We ran r2SCAN on intermetallic V2Al3Zn3 [No. 21] (remark: doubtful) and found that its enthalpy of formation is -0.1 eV per atom.

We ran PET-MAD-S 1.6 (machine-learned potential) on intermetallic Ti6PtIn [No. 200] and found that its min. optical phonon freq. at Γ (imag. as negative) is 105.9 1/cm.

When intermetallic BaSr3ZnAu [No. 25] is calculated with MACE-MPA-0 (machine-learned potential) (remark: doubtful: the cell and its end members may not have kept one structure), the mixing energy relative to Sr4ZnAu and Ba4ZnAu in the P4/mmm structure is 6.020 meV per atom.

We ran r2SCAN on SrHgSi [P63/mmc] (+2.4% uniaxial strain along [0001]) and found that its c-axis lattice parameter is 9.211 angstrom, its theoretical density is 6.576 g/cm^3 and its mean NN distance is 2.876 angstrom.

We ran optB88-vdW on intermetallic ScAg2Zn [No. 225] and found that its K0 is 101 GPa.

When the lithium oxide LiO [No. 187] is calculated with CAM-B3LYP, the calculated VBM–CBM gap is 7.6 eV. When LiO (P63/mmc) is measured, the optical gap is 3.0 eV (powder, 295 K, UV/Vis diffuse reflectance).

When the magnesium iridium phosphide Mg2Ir2P [No. 127] is calculated with PET-OMat-S (machine-learned potential), the average volume per atom is 16 Å³/atom.

When BeCu2GeSe4 [No. 121] is calculated with PBEsol, the enthalpy of formation is -0.3 eV per atom.

We ran PBEsol on CsAgH4N2 [Pm] and found that its theoretical density is 4.212 g/cm^3, its mean NN distance is 1.430 angstrom, its lattice parameter along the a axis is 4.972 angstrom, its cell length b is 3.667 angstrom, its c-axis lattice parameter is 6.014 angstrom and its ∠(a, c) of the conventional cell is 101.2 deg.

We ran evGW0@r2SCAN on Cu2CdSiSTe2Se [Cm] (+1.2% shear strain between [100] and [010]) and found that its calculated smallest valence-to-conduction band gap at the same k-point is 0.995 eV.

We ran WC on intermetallic RhSn2 [No. 140] (remark: without LO-TO splitting) and found that its highest Γ-point phonon frequency is 225 1/cm.

We ran PBEsol on the cadmium zinc sulfide CdZn2S3 [No. 119] and found that its isotropic shear modulus μ (Hill approximation) is 26.97 GPa, its E_Hill is 71.97 GPa, its elastic stiffness c11 is 115.8 GPa, its elastic stiffness c12 is 37.51 GPa and its elastic stiffness c13 is 62.03 GPa.